formula & symmetry & case & theory & remark & theoretical band gap E$_{g}$ [eV] & experiment \\
\hline
ordered ZrSe$_{1.5}$S$_{1.5}$ & Pm, no. 6 & - & HSE06 & - & 1.45 & - \\
NaIn2SbN4 & Pmn21 & - & HSE06 & - & 1.62 & - \\
Zn3V2O8 & Cmce & - & evGW0 & - & 5.25 & band gap 2.96 eV (powder, UV-vis absorption edge with integrating sphere) \\
MgScZrN$_{3}$ & C2/m, no. 12 & - & r2SCAN & - & 0.98 & - \\
BiCu$_{3}$S$_{3}$ & P2$_{1}$2$_{1}$2$_{1}$, no. 19 & - & HSE06 & - & 1.71 & band gap 1.2 eV (indirect, approximate, optical absorption) \\
BaCaSiO4 & P3m1 & - & r2SCAN & - & 5.13 & - \\
Th5N4H8 & R-3m & - & r2SCAN & - & 0.39 & - \\
PbIn$_{15}$O$_{24}$ & P-1, no. 2 & start: HSE06 & GW (G0W0 from HSE06) & - & 1.26 & - \\
BAsO3 & R3 & - & G0W0 with spin-orbit coupling & - & 6.74 & - \\
Ba$_{4}$SrH$_{4}$(CN$_{2}$)$_{3}$ & Pba2, no. 32 & - & HSE06 & - & 3.50 & - \\
Ca$_{3}$Al$_{2}$F$_{12}$ & Ia-3d, no. 230 & - & HSE06 & - & 10.09 & - \\
Ag$_{2}$HgGeS$_{4}$ & Pc, no. 7 & - & HSE06 & - & 1.58 & - \\
InAlS$_{3}$ & P31c, no. 159 & - & HSE06 & - & 2.76 & - \\
rock-salt ZnO & Fm-3m & - & HSE06 & - & 2.72 & ZnO (phase not stated): band gap 3.35 eV (bulk, listed as optical band gap) \\
Be3Al4O9 & P-1 & - & HSE06 & - & 7.84 & - \\
K2Sn2O3 & I213 & - & HSE06 & - & 1.91 & - \\
TbFeB$_{4}$ & Pbam, no. 55 & - & r2SCAN & 4f levels left out & 0.00 & - \\
Zn$_{2}$P$_{2}$O$_{7}$ & C2/c, no. 15 & - & HSE06 & - & 5.88 & - \\
SnS & Pnma & - & HSE06+D3 & - & 0.93 & band gap 1.15 eV (orthorhombic layered, 80 K, optical absorption) \\
TaIO$_{5}$ & Pm, no. 6 & - & HSE06 & - & 2.29 & - \\
In$_{2}$(CN$_{2}$)$_{3}$ & C2, no. 5 & - & HSE06 & - & 2.13 & - \\
Ca$_{2}$HfRh$_{4}$Al & I4/mmm, no. 139 & - & r2SCAN & - & 0.00 & - \\
Ca$_{3}$Mg$_{5}$S$_{8}$ & R-3m, no. 166 & - & DD-r²SCANH & - & 4.34 & - \\
Li$_{2}$FeCr$_{3}$O$_{8}$ & C2/m, no. 12 & - & r2SCAN & - & 0.00 & - \\
LiZn6Mo16TcO56 & P1 & - & HSE06 & - & 2.46 & - \\
Th$_{8}$FeCo$_{6}$NiSb$_{8}$ & F-43m, no. 216 & - & HSE06 & - & 0.00 & - \\
Ba2C3 & C2/m & - & HSE06 & - & 1.10 & - \\
Cd2Al4S7 & Cmm2 & - & G0W0 with spin-orbit coupling & - & 3.22 & - \\
K$_{2}$TlGaTe$_{4}$ & I-42m, no. 121 & - & r²SCAN+rVV10 & - & 0.54 & - \\
Bi2Si2O7 & C2/m & - & G0W0 with spin-orbit coupling & - & 3.75 & - \\
BiO(IO$_{3}$) & Pca2$_{1}$, no. 29 & - & HSE06 & - & 3.60 & optical gap 3.13 eV (orthorhombic, powder, indirect, Tauc plot, UV-vis diffuse reflectance) \\
MgF$_{2}$ & P-3m1, no. 164 & - & HSE06 & - & 9.28 & MgF2 (P42/mnm): band gap 12.2 eV \\